Simulation summary

At the DFT-LDA level, GeBiSbTe4 (#3) shows a mean atomic volume of 31.8 Å^3/atom. At the DFT (PBEsol) level, Ti7IrSi8 (Pm) (-0.5% biaxial strain in the (001) plane) shows a mean atomic volume of 14.3 Å^3/atom. At the PET-MAD-S 1.6 (machine-learned potential) level, RuAs4 (#14) shows a mean atomic volume of 18.9 Å^3/atom. According to PET-OMat-S (machine-learned potential), YAlO3 (R-3c) has a mean atomic volume of 10.4 Å^3/atom. Experimentally, YAlO3 (P63/mmc) has a volume of 12.34 Å³/atom (diffraction). At the PBE+D3(BJ) level, B4AsSb3 (#38) shows a mean atomic volume of 17.0 Å^3/atom. According to PET-MAD-S 1.6 (machine-learned potential), Y5Sb3 (P63/mcm) (+2% uniaxial strain along [1-100]) has a mean atomic volume of 27.9 Å^3/atom. According to DFT (PBEsol), Pb2TiZrO6 (#123) has a mean atomic volume of 13.1 Å^3/atom. According to PBE+D3(BJ), Al2SeS (P3m1) (P3m1 order with 0% unlike pairs) has a mean atomic volume of 22.9 Å^3/atom. According to DFT (PBE), Ba2ZrTiSe6 (#25) (at 3 gigapascals) has a mean atomic volume of 26.6 Å^3/atom. According to r2SCAN+D3(BJ), WHfSe2Te2 (#187) (-2% [11-20] uniaxial strain) has a mean atomic volume of 24.7 Å^3/atom. According to r2SCAN meta-GGA, Sr2ZrSnO6 (Fm-3m) has a mean atomic volume of 13.8 Å^3/atom. At the DFT (PBE) level, ZrTa2W3C6 (#8) (+1.6% [010] uniaxial strain) shows a mean atomic volume of 11.2 Å^3/atom. According to GFN1-xTB (tight binding), MoSSe (#187) ((0001) plane strained biaxially by +1%) (remark: doubtful: it relaxed to a cell whose proportions differ from the given one's by over 8%) has a mean atomic volume of 19.3 Å^3/atom. At the DFT (PBE) level, Co2Cu2AlGaAs2 (#6) ((100) plane strained biaxially by -1.2%) shows a mean atomic volume of 14.0 Å^3/atom. At the PET-OMat-S (machine-learned potential) level, PdNi3Ge4 (#6) ((010) plane strained biaxially by -0.8%) shows a mean atomic volume of 14.4 Å^3/atom. According to DFT (PBEsol), MgNb3 (Pm-3n) (+2% biaxial strain in the (001) plane) has a mean atomic volume of 18.1 Å^3/atom. At the PBE+D3(BJ) level, Zr2SSe3 (#156) shows a mean atomic volume of 23.7 Å^3/atom. At the MACE-MPA-0 (machine-learned potential) level, ScInGa2O6 (Cm) (+1% biaxial strain in the (001) plane) shows a mean atomic volume of 12.7 Å^3/atom. According to MACE-MPA-0 (machine-learned potential), Cd3HgS2Se2 (Pmm2) has a mean atomic volume of 28.4 Å^3/atom. According to DFT (PBEsol), WFe (#65) has a mean atomic volume of 13.4 Å^3/atom. According to DFT (PBEsol), 2H-BaCoO3 (P63/mmc) (-1% biaxial strain in the (0001) plane) has a mean atomic volume of 12.7 Å^3/atom. As measured, unstrained BaCoO3 (P-6m2) has a volume of 13.11 Å³/atom (diffraction). According to revPBE, SnGeO4 (#82) has a mean atomic volume of 19.7 Å^3/atom. At the DFT-LDA level, ZnCdTe2 (#115) ((001) plane strained biaxially by +2.4%) shows a mean atomic volume of 30.0 Å^3/atom. According to DFT (PBE), Mn6AuGaC2 (#123) ((100) plane strained biaxially by +0.5%) has a mean atomic volume of 12.0 Å^3/atom.